First-principles data

Within HSE06, a sheet of ZrSnSSe3 is found to have an ionization potential of 6.49 eV.
Within PBEsol, As1 Nb9 O25 (P4/n) (uniaxial [110] strain of -3%) is found to have a volume of 13.3 Å³ per atom.
Within HSE06+BSE, Mg2GeO4 (I-42d) (+3% biaxial strain in the (001) plane, other dimensions held) is found to have a refractive index at 589 nm with excitons of 1.796. Measurements on unstrained Mg2GeO4 (Fd-3m) find a refractive index of 1.769 (powder, at 589 nm, grain immersion in white light).
Within PBEsol, Ca1 H6 Ir1 Na1 (P4₂/mmc) is found to have a bulk modulus of 46 GPa.